{"formula": "InAl₄P₃As₂(100) slab", "sg": "Imm2, no. 44", "case": "6.0 Å thin film", "xc": "r²SCAN", "VBM depth below vacuum [eV]": 5.52}
{"formula": "CuAu-I-type GaSb₀.₅As₀.₅", "xc": "GGA-PBE", "density ρ [g/cm³]": 5.204, "mean nearest-neighbor separation [Å]": 2.564, "mean Sb–neighbor distance (4 nearest neighbors) [Å]": 2.652, "mean As–neighbor distance (4 nearest neighbors) [Å]": 2.535}
{"formula": "PbS", "sg": "I4/mmm", "case": "neutral S vacancy, under +2.25% of biaxial strain in the (001) plane, 32-atom cell, Pb-rich", "xc": "GGA-PBE", "energy of formation [eV]": 1.07}
{"formula": "ordered W₀.₅Mo₀.₅S₂", "sg": "Pmma, no. 51", "case": "freestanding sheet, 4L", "xc": "PBE+D3(BJ)", "mean nearest-neighbor separation [Å]": 2.403, "thickness between the outermost atoms [Å]": 21.45, "mean interlayer d-spacing [Å]": 6.103}
{"formula": "lithium tetrachlorogallate", "sg": "C2/m, no. 12", "case": "freestanding sheet, 2L", "xc": "r2SCAN+rVV10", "CBM depth below vacuum [eV]": 4.41}
{"formula": "hcp hafnium", "case": "substitutional tantalum (TaHf), substitution level 1/36", "xc": "GGA-PBE", "average DOS within approximately ±0.4 eV of the Fermi level [states/eV per atom]": 0.861}
{"formula": "Ag3Sb", "sg": "Pmmn", "case": "neutral Ag interstitial, 32-atom cell", "xc": "GGA-PBE", "average DOS within approximately ±0.4 eV of the Fermi level [states/eV per atom]": 0.257}
{"formula": "CoNiAsSb", "sg": "P3m1, no. 156", "xc": "SevenNet-l3i5 (machine-learned potential)", "remark": "without LO-TO splitting", "maximum zone-center phonon frequency (no LO-TO splitting) [1/cm]": 255}
{"formula": "TiNbCN", "sg": "P4/mmm", "case": "(110) surface, 6.5 Å film", "xc": "GGA-PBEsol", "workfunction [eV]": 3.41}
{"formula": "beta-ruthenium tetraphosphide(001) slab", "case": "18.8 Å thin film", "xc": "GGA-PBE", "specific surface energy [J/m²]": 1.40}
{"formula": "Si₂CGe", "sg": "P3m1, no. 156", "case": "boron dopant on a silicon site (BSi) (4-fold site), substitution level 1/18", "xc": "GGA-PBE", "remark": "doubtful", "average DOS within approximately ±0.4 eV of the Fermi level [states/eV per atom]": 0.206}
{"formula": "Li2AgP", "sg": "P63/mmc", "xc": "GGA-PBE", "unit-cell edge length a [Å]": 4.352, "c lattice constant [Å]": 7.661, "density ρ [g/cm³]": 4.036, "mean nearest-neighbor separation [Å]": 2.522, "minimum nearest-neighbour distance [Å]": 2.513}
{"formula": "β-silicon nitride", "xc": "r²SCAN", "unit-cell edge length a [Å]": 7.605, "c lattice constant [Å]": 2.905, "measured": "a = 7.608, c = 2.91 Å (β)"}
{"formula": "CrSiTe3", "sg": "R-3", "xc": "LDA", "remark": "doubtful: it includes the strain energy of another functional's geometry", "ΔE_f [eV per atom]": -0.10}
{"formula": "B₆C₃SeS₂", "case": "antimony dopant on a sulfur site (SbS) in a sheet, substitution level 1/6", "xc": "GGA-PBEsol", "remark": "doubtful", "workfunction [eV]": 4.09}
{"formula": "CdSnS₃", "sg": "R32, no. 155", "case": "hafnium dopant on a tin site (HfSn), substitution level 1/6", "xc": "MACE-MPA-0 (machine-learned potential)", "substitution energy [eV]": -3.47}
{"formula": "indium arsenide", "case": "slab cut parallel to the (110) plane, ~9 Å thick, outermost As replaced by Sb", "xc": "HSE06@PBE", "remark": "doubtful: the k-mesh, or the interpolation on it, may be too coarse", "CBM depth below vacuum [eV]": 3.71}
{"formula": "ordered Sb₂S₁.₅Se₁.₅", "sg": "P2/m, no. 10", "case": "freestanding sheet, layer number N = 1", "xc": "HSE06@PBE", "theoretical bandgap energy [eV]": 0.98, "measured": "Sb2S1.5Se1.5 (alloy, Pnma): band gap = 1.33 eV (nanostructure, optical absorption)"}
{"formula": "Pb₆SeTe₅", "sg": "P-3m1, no. 164", "case": "antimony dopant on a lead site (SbPb) (site 3 of 3), substitution level 1/18", "xc": "AM05", "remark": "doubtful", "total spin moment m_s of the cell [μ_B]": 0.000, "largest on-site spin moment [μ_B]": 0.000}
{"formula": "MgGeO2", "sg": "Pnma", "case": "(001) surface, 5.0 Å film", "xc": "GGA-PBEsol", "specific surface energy [J/m²]": 0.50}
{"formula": "InBi", "sg": "P4/nmm", "case": "(001) surface, 19.5 Å film", "xc": "PW91", "remark": "doubtful", "average DOS within approximately ±0.2 eV of the Fermi level [states/eV per atom]": 0.286}
{"formula": "Ge₂Sn", "sg": "P-3m1, no. 164", "case": "neutral germanium on the tin site (GeSn), 24-atom simulation cell, Sn-rich chemical potentials", "xc": "GGA-PBE", "energy of formation [eV]": -0.35}
{"formula": "In₃GaTeSe₃", "sg": "P3m1, no. 156", "case": "iodine dopant on a selenium site (ISe) (site 1 of 3), substitution level 1/12", "xc": "PBE+D3(BJ)", "remark": "doubtful", "total spin moment m_s of the cell [μ_B]": 0.089, "largest on-site spin moment [μ_B]": 0.006}
{"formula": "PdAu2", "sg": "Cmcm", "case": "(001) surface, 8.2 Å film", "xc": "GGA-PBE", "specific surface energy [J/m²]": 1.16}
{"formula": "WGeSi(110) slab", "sg": "I4mm, no. 107", "case": "4.6 Å thin film", "xc": "rev-vdW-DF2", "average DOS within approximately ±0.2 eV of the Fermi level [states/eV per atom]": 0.896}
{"formula": "ordered Sn₀.₅Ge₀.₁₂₅Si₀.₃₇₅", "sg": "R3m, no. 160", "case": "boron dopant on a silicon site (BSi) (next to 3 Ge and 1 Si), +1% biaxial strain in the (0001) plane, 1/12 doping", "xc": "GGA-PBEsol", "unit-cell edge length a [Å]": 4.266, "c lattice constant [Å]": 41.81, "mean dopant–neighbour distance over the 4 closest atoms [Å]": 2.248, "ΔV/V (per-atom volumes) [%]": -0.556}
{"formula": "hexagonal LiO", "sg": "P63/mmc", "case": "(11-20) surface, 7.9 Å film", "xc": "PBEsol+D3", "remark": "doubtful: it includes the strain energy of another functional's geometry", "specific surface energy [J/m²]": 1.23}
{"formula": "Si₃C", "sg": "P3m1, no. 156", "case": "phosphorus dopant on a carbon site (PC), substitution level 1/9", "xc": "r²SCAN", "remark": "doubtful: it includes the strain energy of another functional's geometry", "substitution energy [eV]": -0.58}
{"formula": "vacancy-ordered double perovskite cesium hexachlorotungstate(IV)", "sg": "Fm-3m, no. 225", "xc": "GGA-PBEsol", "remark": "doubtful: it includes the strain energy of another functional's geometry", "ΔE_f [eV per atom]": -1.44, "measured": "formation enthalpy = -1446 kJ/mol, or -1.665 eV/atom (298 K, combustion calorimetry)"}
{"formula": "Ge2SbAlSe5", "sg": "P3m1", "case": "sheet, 1 layer", "xc": "LDA", "remark": "doubtful", "CBM depth below vacuum [eV]": 4.33}
{"formula": "Ge₂WCrTe₆", "sg": "R3, no. 146", "xc": "PBE+D3(BJ)", "remark": "doubtful", "average DOS within approximately ±0.2 eV of the Fermi level [states/eV per atom]": 0.359, "spin polarisation near the Fermi level [%]": 37.65}
{"formula": "monoclinic hafnium oxide(010) slab", "sg": "P2₁/c, no. 14", "case": "7.7 Å thin film", "xc": "GGA-PBEsol", "VBM depth below vacuum [eV]": 3.75}